Simulation summary

Within PBE0-1/3, Cl$_{F}$ (site 1 of 3) in cryolite-type sodium hexafluoroscandate (substitution level 1/24) is found to have a calculated largest gap near E$_F$ of 9.328 eV and a calculated energy of the lowest unoccupied state relative to the highest occupied state of 9.328 eV. Within HSE06, Zn$_3$V$_2$O$_8$ (trizinc divanadate) (#64) is found to have a calculated largest gap near E$_F$ of 4.512 eV and a calculated energy of the lowest unoccupied state relative to the highest occupied state of 4.512 eV. In experiments on it, the band gap is 2.96 eV (powder, UV-vis absorption edge with integrating sphere). Within HSE06, neutral Va_W in calcium cobalt tungsten oxide Ca2CoWO6 (P2_1/c, no. 14) (40-atom supercell) is found to have a calculated largest gap near E$_F$ of 1.708 eV, a calculated energy of the lowest unoccupied state relative to the highest occupied state of 1.708 eV, a net spin magnetisation per cell of 14 μB and a largest atomic spin magnetic moment of 3.014 μB. Within r2SCAN+D3(BJ), neutral V$_{Hg}$ (next to 4 S) in ordered Cd$_{0.6}$Hg$_{0.4}$S$_{0.8}$Te$_{0.2}$ (#44) (30-atom host supercell) is found to have a calculated largest gap near E$_F$ of 0.842 eV and a calculated energy of the lowest unoccupied state relative to the highest occupied state of 0.000 eV. Li$_{Si}$ (site 1 of 3) in 6H-carborundum (#186) (substitution level 1/24) was studied in GAM (remark: doubtful), where its calculated largest gap near E$_F$ equals 1.515 eV. Measurements on undoped SiC (6H, P63mc) find a band gap of 2.86 eV (298 K, indirect). Within r2SCAN+SOC, a neutral Zn vacancy (site 1 of 5) in Cd2HgZn5S8 (P1) (32-atom cell) is found to have a calculated largest gap near E$_F$ of 1.859 eV and a calculated energy of the lowest unoccupied state relative to the highest occupied state of 0.000 eV. Within r2SCAN, Ca$_{Ag}$ in Ag$_2$ZnSnS$_4$ (AZTS) (#121) (substitution level 1/8) is found to have a calculated largest gap near E$_F$ of 0.552 eV and a calculated energy of the lowest unoccupied state relative to the highest occupied state of 0.000 eV. Within HSE06, Rb$_2$PdBr$_4$Cl$_2$ (#139) is found to have a calculated largest gap near E$_F$ of 1.362 eV and a calculated energy of the lowest unoccupied state relative to the highest occupied state of 1.362 eV. Se$_{P}$ (site 1 of 2) in ordered GaP$_{0.25}$As$_{0.25}$Sb$_{0.5}$ (#8) (substitution level 1/4) was studied in r2SCAN+D3(BJ), where its calculated largest gap near E$_F$ equals 0.546 eV and its calculated energy of the lowest unoccupied state relative to the highest occupied state equals 0.000 eV. Sn$_{In}$ in InGaZnO$_4$ (indium gallium zinc oxide) (#63) (substitution level 1/4) was studied in HSE06, where its calculated largest gap near E$_F$ equals 2.215 eV and its calculated energy of the lowest unoccupied state relative to the highest occupied state equals 0.000 eV. When undoped InGaZnO4 (R-3m) is measured, the band gap is 3.27 eV (powder, optical gap). A neutral S vacancy (site 2 of 2) in AuSbS2 (P-1) (32-atom cell) was studied in rVV10, where its calculated largest gap near E$_F$ equals 1.028 eV and its calculated energy of the lowest unoccupied state relative to the highest occupied state equals 1.028 eV. Within WC, neutral V$_{Cl}$ in a sheet of AsSeCl (36-atom host supercell) is found to have a calculated largest gap near E$_F$ of 0.652 eV and a calculated energy of the lowest unoccupied state relative to the highest occupied state of 0.080 eV. Neutral V$_{Sb}$ in Ba$_3$NiSb$_2$O$_9$ (#164) (30-atom host supercell) was studied in PBE0 (remark: doubtful: the moment doesn't fit the electron count, so bands are partly filled on this k-mesh), where its calculated largest gap near E$_F$ equals 1.077 eV, its calculated energy of the lowest unoccupied state relative to the highest occupied state equals 0.000 eV, its net spin magnetisation per cell equals 4.556 μB and its largest atomic spin magnetic moment equals 1.706 μB. Sc$_2$InN$_3$ (#123) was studied in HSE06, where its calculated largest gap near E$_F$ equals 1.291 eV and its calculated energy of the lowest unoccupied state relative to the highest occupied state equals 1.291 eV. Within WC, cubic trizirconium tetranitride is found to have a calculated largest gap near E$_F$ of 0.589 eV and a calculated energy of the lowest unoccupied state relative to the highest occupied state of 0.589 eV. Measurements on it find a band gap of 1.6 eV (cubic (c-Zr3N4)). Sn$_{Sb}$ (site 1 of 4) in a sheet of ordered Sb$_2$Se$_{1.5}$Te$_{1.5}$ (x_Sn = 25%) was studied in r2SCAN, where its calculated largest gap near E$_F$ equals 0.612 eV and its calculated energy of the lowest unoccupied state relative to the highest occupied state equals 0.000 eV. Zn$_{As}$ in a sheet of AsP (substitution level 1/16) was studied in HSE06 (remark: doubtful: a missing or small moment may come from starting with too little spin, or none), where its calculated largest gap near E$_F$ equals 1.837 eV and its calculated energy of the lowest unoccupied state relative to the highest occupied state equals 0.000 eV. Within LDA, a neutral Ga vacancy (site 2 of 2) in InGa6P7 (R3) (28-atom cell) (remark: doubtful: the moment doesn't fit the electron count, so bands are partly filled on this k-mesh) is found to have a calculated largest gap near E$_F$ of 0.995 eV and a calculated energy of the lowest unoccupied state relative to the highest occupied state of 0.000 eV. Within HSE06, rock salt strontium monoxide (#225) is found to have a calculated largest gap near E$_F$ of 4.763 eV and a calculated energy of the lowest unoccupied state relative to the highest occupied state of 4.763 eV. When SrO (Fm-3m) is measured, the band gap is 5.7 eV. A freestanding sheet of Zr$_2$TiS$_6$ was studied in r2SCAN, where its calculated largest gap near E$_F$ equals 0.982 eV and its calculated energy of the lowest unoccupied state relative to the highest occupied state equals 0.982 eV. Neutral Al$_{Be}$ in BeInAlSe$_4$ (#82) (56-atom host supercell) was studied in HSE06, where its calculated largest gap near E$_F$ equals 2.413 eV and its calculated energy of the lowest unoccupied state relative to the highest occupied state equals 0.000 eV. Zn$_{Al}$ in BaSr$_2$AlO$_4$F (#140) (substitution level 1/4) was studied in HSE06, where its calculated largest gap near E$_F$ equals 5.005 eV, its calculated energy of the lowest unoccupied state relative to the highest occupied state equals 0.708 eV, its net spin magnetisation per cell equals 1 μB and its largest atomic spin magnetic moment equals 0.199 μB. Within HSE06, CsNaPbF$_6$ (#149) is found to have a calculated largest gap near E$_F$ of 5.916 eV and a calculated energy of the lowest unoccupied state relative to the highest occupied state of 5.916 eV. Neutral V$_{O}$ (site 6 of 7) in LiTiP$_2$O$_7$ (lithium titanium pyrophosphate) (#4) (44-atom host supercell) was studied in r2SCAN, where its calculated largest gap near E$_F$ equals 2.915 eV and its calculated energy of the lowest unoccupied state relative to the highest occupied state equals 0.834 eV. Hf$_{Ti}$ (site 1 of 2) in TiGeO$_4$ (#47) (substitution level 1/8) was studied in HSE06, where its calculated largest gap near E$_F$ equals 3.174 eV and its calculated energy of the lowest unoccupied state relative to the highest occupied state equals 3.174 eV. Within HISS, Nb-site vanadium in Cs$_5$Nb$_2$S$_4$Cl$_9$ (#71) (substitution level 1/4) is found to have a calculated largest gap near E$_F$ of 2.904 eV and a calculated energy of the lowest unoccupied state relative to the highest occupied state of 2.904 eV. Sr$_{La}$ in MgLa$_2$ZrO$_6$ (#14) (substitution level 1/8) was studied in HSE06, where its calculated largest gap near E$_F$ equals 4.691 eV, its calculated energy of the lowest unoccupied state relative to the highest occupied state equals 1.324 eV, its net spin magnetisation per cell equals 1 μB and its largest atomic spin magnetic moment equals 0.733 μB. Within HSE06, neutral V$_{K}$ in KZnSb (#187) (24-atom host supercell) is found to have a calculated largest gap near E$_F$ of 1.252 eV and a calculated energy of the lowest unoccupied state relative to the highest occupied state of 0.000 eV. Within PBE0, Bi substituting for Cu in triclinic CuWO4 (P-1) (1 in 4) (remark: not the ground state; doubtful) is found to have a calculated largest gap near E$_F$ of 1.706 eV. Experimentally, undoped CuWO4 (P-1) has a band gap of 2.3 eV. Within DSH, Si-site vanadium (site 4 of 4) in SiO$_2$ (silicon(IV) oxide) (#5) (x_V = 25%) (remark: doubtful) is found to have a calculated largest gap near E$_F$ of 8.413 eV. As measured, undoped SiO2 (amorphous, fused silica) has a band gap of 9.0 eV (298 K). Within HSE06, neutral In$_{Ga}$ in ordered In$_{0.2}$Ga$_{0.4}$Al$_{0.4}$N (#44) (30-atom host supercell) is found to have a calculated largest gap near E$_F$ of 2.958 eV and a calculated energy of the lowest unoccupied state relative to the highest occupied state of 2.958 eV. Within PBEsol, Ge$_{Al}$ (site 2 of 3) in InAl$_5$As$_6$ (#115) (x_Ge = 10%) is found to have a calculated largest gap near E$_F$ of 0.611 eV and a calculated energy of the lowest unoccupied state relative to the highest occupied state of 0.000 eV.